First-principles data

tetragonal Ba₂O₆PbSn in P4/mmm, at 5 GPa; HSEsol (remark: doubtful: the step to a band edge, which was taken from another method's bands, may not hold here); calculated bandgap: 0.92 eV
HfSSe in P21/m, -1.6% uniaxial strain along [001]; hybrid DFT (HSE06); calculated bandgap: 1.14 eV
tetragonal Ba₂CdS₆Te in I4/m, at 3 GPa; DFT (LDA); calculated bandgap: 0.00 eV
orthorhombic CrMo₂P₄Ta in Pmm2; DFT (PBEsol); calculated bandgap: 0.00 eV
monoclinic Pb₃S₅Sn₂ in C2/m, +2.25% shear strain between [100] and [010]; hybrid DFT (HSE06); calculated bandgap: 0.37 eV
orthorhombic bismuth niobate in Cmmm, at 16 GPa; GW (G₀W₀@PBE); calculated bandgap: 1.64 eV [experiment: BiNbO4 (phase not stated) at ambient pressure: band gap = 2.6 eV]
cubic cadmium oxide in F4̄3m, +2% biaxial strain in the (110) plane, other dimensions held; DFT (LDA); calculated bandgap: 0.00 eV [experiment: unstrained CdO (Fm-3m): optical gap = 2.1 eV (mostly optical values, may exceed electronic gap)]
rhombohedral ordered CdS₀.₂Se₀.₈ in R3m, +2% biaxial strain in the (001) plane; rSCAN; calculated bandgap: 0.93 eV
cubic potassium cadmium fluoride in Pm3̄m, on the lattice of KZnF3; hybrid DFT (HSE06); calculated bandgap: 5.07 eV
monoclinic Cd₂Cl₃P₃Ti₂ in C2/m; PBEsol0; calculated bandgap: 1.50 eV
rhombohedral ordered Sc₀.₅Al₀.₅N in R3̄m, -1% biaxial strain in the (11-20) plane; vdW-DF-cx; calculated bandgap: 0.71 eV
CuPt-type In₀.₅Al₀.₅P, +1.5% uniaxial strain along [11-20]; DFT (PBE); calculated bandgap: 1.33 eV [experiment: In0.5Al0.5P (alloy, F-43m): smallest direct gap = 2.69 eV (film, 5 K)]
cubic potassium hexabromostannate in Fm3̄m; DFT (r2SCAN); calculated bandgap: 1.61 eV
hexagonal ordered Sn₁.₅Ge₁.₅N₄ in P6̄, +2% biaxial strain in the (0001) plane; DFT (r2SCAN); calculated bandgap: 0.64 eV
AgCuGa2Se4 in I-4, +1% biaxial strain in the (001) plane; DFT (PBE) (remark: doubtful: the gap is so narrow that the bands may be crossed or inverted); calculated bandgap: 0.11 eV
B3 beryllium selenide; hybrid DFT (HSE06); calculated bandgap: 3.48 eV [experiment: band gap = 4.3 eV (adamantine, 300 K)]
trigonal BiGaGe₂Te₅ in P3m1, -4.5% biaxial strain in the (0001) plane, other dimensions held; DFT (LDA); calculated bandgap: 0.00 eV
tetragonal ordered Cd₀.₅Zn₀.₅Te in P4̄m2, -3% biaxial strain in the (001) plane, other dimensions held; HSE06@PBE; calculated bandgap: 1.67 eV
Sr2ZrPbO6 in P4/mmm, on the lattice of Ba2ZrPbO6; HSE06@PBE; calculated bandgap: 2.74 eV
Fe2Co3Ni3 in P-4m2, -1.6% biaxial strain in the (001) plane; DFT (PBEsol); calculated bandgap: 0.00 eV
hexagonal ordered Ge₁.₅Si₁.₅N₄ in P6̄, -1% uniaxial strain along [0001]; HSE06@PBE; calculated bandgap: 4.78 eV
monoclinic ordered Hf₀.₅Zr₀.₅O₂ in Pc, +1.6% uniaxial strain along [010]; DFT (PBE); calculated bandgap: 4.02 eV
TiO2(B) in C2/m, +2.4% biaxial strain in the (001) plane; GLLB-SC; calculated bandgap: 4.88 eV [experiment: TiO2 (TiO2 (B), C2/m): band gap = 3.0 eV (n-type)]
CaSn3O4, sheet; HSE06@PBE; calculated bandgap: 2.61 eV